DFT results

With DFT-PBE, we obtain for TeMoO$_{6}$ (space group Cmmm) a volume per atom of 15.0 Å³/atom.

Calculations on ZrS3 (space group P21/m) with PBE+D3(BJ) yield a bulk modulus B of 43 GPa.

With DFT-PBEsol, we obtain for Fe3S4 (space group F-43m) a ΔE$_{f}$ of -0.52 eV/atom.

Calculations on cubic calcium ruthenium trioxide (space group Pm$\bar{3}$m) (using the SrRuO$_{3}$ cell parameters) with optB88-vdW yield a calculated electronic band gap of 0.00 eV. Experimentally, unstrained CaRuO3 (Pnma) has a band gap of 0 eV (a metal, no gap).

Calculations on Mo2FeB2 (space group P4/mbm) with SCAN yield a near-Fermi-level density of states (DOS, window half-width ≈ 0.2 eV) of 0.462 states/eV per atom, a spin polarization near the Fermi level of 1.80 % and a largest local magnetic moment (spin contribution) of 2.051 μB.

With DFT-r2SCAN, we obtain for Sc2GaN3 (space group P-3m1) (-1.2% biaxial strain in the (0001) plane) an ε$_{⊥}$ (normal to the (0001) plane) of 0.522 %.

With DFT-PBEsol, we obtain for Y$_{2}$InGaO$_{6}$ (space group R3) (remark: without LO-TO splitting) a highest-frequency Γ mode without LO–TO splitting of 605 cm⁻¹.

Calculations on Li5AuCl6 (space group C2/m) with DFT-PBE yield an effective mass of electrons of 0.96 m₀.

With DFT-PBEsol, we obtain for beta-FeB (space group Pnma) (+1% biaxial strain in the (001) plane) a near-Fermi-level density of states (DOS, window half-width ≈ 0.2 eV) of 0.813 states/eV per atom, a spin polarization near the Fermi level of -71.82 % and a largest local magnetic moment (spin contribution) of 1.241 μB. When unstrained FeB (Pnma) is measured, the ordered moment is 1.1 μB (for Fe, 4 K, magnetisation).

With DFT-HSE06, we obtain for a sheet of TlGaSSe (remark: doubtful) a VBM depth below vacuum of 7.15 eV.

With HSE06@PBE, we obtain for Mg5ZnO6 (space group Cmmm) (at 2.5 GPa) a calculated electronic band gap of 4.85 eV.

Calculations on corundum-type dititanium trioxide (+1.5% [0001] uniaxial strain, lateral dimensions fixed) with DFT (LDA) (remark: doubtful) yield a near-Fermi-level density of states (DOS, window half-width ≈ 0.2 eV) of 0.448 states/eV per atom.

With DFT-PBEsol, we obtain for TaWN$_{2}$ (space group Pmm2) a volume per atom of 10.3 Å³/atom.

Calculations on HfSnO$_{4}$ (space group P2$_{1}$/m) (ε$_{biax}$ = +1% in the (010) plane) with DFT-PBEsol yield a volume per atom of 11.7 Å³/atom.

With rev-vdW-DF2, we obtain for ScGe$_{2}$SbS$_{5}$ (space group P3m1) a density ρ of 4.080 g/cm³, a mean NN distance of 2.629 Å, a cell parameter a of 3.808 Å, a cell parameter along the c axis of 15.30 Å and a S-site bond distance averaged over the first neighbor shell of 2.705 Å.

With PET-OMat-S (machine-learned potential), we obtain for Zr$_{5}$TiN$_{6}$ (space group Pmmm) (remark: without LO-TO splitting) a highest-frequency Γ mode without LO–TO splitting of 536 cm⁻¹.